Computed values

compound  space group  functional  average volume per atom [A^3/atom]  measured
C2Cr4GaIn  P-6m2, no. 187  DFT-r2SCAN  12.7  -
C8H15Cl3HgN2  Cc  r²SCAN+rVV10  10.9  -
PdPt2Te4  C2/m, no. 12  DFT-r2SCAN  24.1  -
MnGeOS  Pbca  DFT-r2SCAN  17.0  -
La5N4F  Immm  DFT-r2SCAN  18.4  -
CaGa2Zn2  I4/mmm, no. 139  DFT-r2SCAN  18.8  -
LiAg2CaBr6  P-1  r²SCAN+rVV10  26.8  -
MgPdAgZn  F-43m  DFT-r2SCAN  15.6  -
F6PuZr  R-3m, no. 166  r²SCAN+U  22.3  -
AcS  Fm-3m, no. 225  r²SCAN+rVV10  28.0  -
N12Np6Pu  R-3, no. 148  DFT-r2SCAN  13.7  -
CsRbSiTe3  C2/m  r²SCAN+rVV10  41.9  -
CLa14O7Sb8  P4bm, no. 100  r²SCAN+rVV10  27.4  -
Sn5Y  Cmmm, no. 65  DFT-r2SCAN  26.7  -
AgCuVO4  I-4  r²SCAN+U  14.0  -
Pb3Se6SnSr2  C2/m, no. 12  r²SCAN+rVV10  29.2  -
CuOSeSr  P63mc, no. 186  DFT-r2SCAN  19.8  -
CeSeTe2  Cmcm, no. 63  r²SCAN+rVV10  29.3  -
Al4Li9  C2/m, no. 12  DFT-r2SCAN  16.7  volume 17.16 Å³/atom (298 K, diffraction)
AlHf2Ti  P4/mmm, no. 123  DFT-r2SCAN  19.0  -
Cu3Pt5  R-3m, no. 166  DFT-r2SCAN  14.1  -
Ag4Au4Ga  I4/mmm  DFT-r2SCAN  17.2  -
AgCaCl6Pu  P-31c, no. 163  r²SCAN+rVV10  27.0  -
Ba5SrZn6  Cmmm, no. 65  DFT-r2SCAN  33.1  -